Pb2VO2F5 (space group P-1) was studied in DFT (PBE), where its volume equals 15.3 Å³ per atom. As measured, Pb2VO2F5 (P-1) has a volume of 14.36 Å³/atom (100 K, diffraction). YCoSi2 (space group Cmcm) was studied in r2SCAN+rVV10, where its magnetic moment equals 0.00 μB per atom. Within r2SCAN+U, Mg2Cr(PO4)2 (space group P-1) is found to have a magnetic moment of 0.00 μB per atom. Within r2SCAN meta-GGA, famatinite Cu3SbS4 (space group I-42m) is found to have a magnetic moment of 0.00 μB per atom. Within r2SCAN meta-GGA, KN3 (space group P2/m) is found to have a calculated least direct gap of 4.22 eV. Within r2SCAN meta-GGA, Na2FeO3 (space group Cmc21) is found to have a density of 3.04 g/cm³. Within DFT (PBE), Cs2HgTe2 (space group C2/m) is found to have a volume of 58.3 Å³ per atom. Within r2SCAN meta-GGA, FeWN2 (space group P63/mmc) is found to have a magnetic moment of 1.00 μB per atom.